DFT-r2SCAN predicts that Cr<sub>2</sub>Ta<sub>2</sub>C<sub>3</sub> in R-3m has a formation enthalpy of -0.4 eV per atom.

DFT-r2SCAN gives Ra3OsO7 in P4/mbm a formation enthalpy of -2.1 eV per atom.

DFT-r2SCAN predicts that Cd4ZnSe5 in R3m has a formation enthalpy of -0.8 eV per atom.

Experiment gives Hg2WO4 (phase not stated) a formation enthalpy of -958 kJ/mol (298 K). r²SCANh gives mercury(I) tungstate in C2/c a formation enthalpy of -1.5 eV per atom.

DFT-r2SCAN predicts that Pd<sub>4</sub>Lu<sub>3</sub> in R-3 has a formation enthalpy of -1.0 eV per atom.

DFT-r2SCAN gives CsTe2O6 in R-3m a formation enthalpy of -1.3 eV per atom.

When KH (Fm-3m) is measured, the formation enthalpy is -57.74 kJ/mol (powder, 298.15 K, National Bureau of Standards evaluation of thermochemical measurements). DFT-r2SCAN predicts that B1 potassium hydride has a formation enthalpy of -0.3 eV per atom.

DFT-r2SCAN gives NbRuO<sub>4</sub> in C2/m (spin-paired calculation) a formation enthalpy of -2.0 eV per atom.

As measured, CaMoO4 (I41/a) has a formation enthalpy of -372.3 kcal/mol (298 K). r²SCAN+rVV10 gives scheelite-type calcium molybdenum oxide in I4<sub>1</sub>/a a formation enthalpy of -2.8 eV per atom.

DFT-r2SCAN gives Sr3CaHf4O12 in Pm a formation enthalpy of -3.6 eV per atom.

DFT-r2SCAN predicts that ZnSc<sub>2</sub>S in P6<sub>3</sub>/mmc has a formation enthalpy of -1.1 eV per atom.

DFT-r2SCAN gives GaTaBr8 in Cmcm a formation enthalpy of -1.0 eV per atom.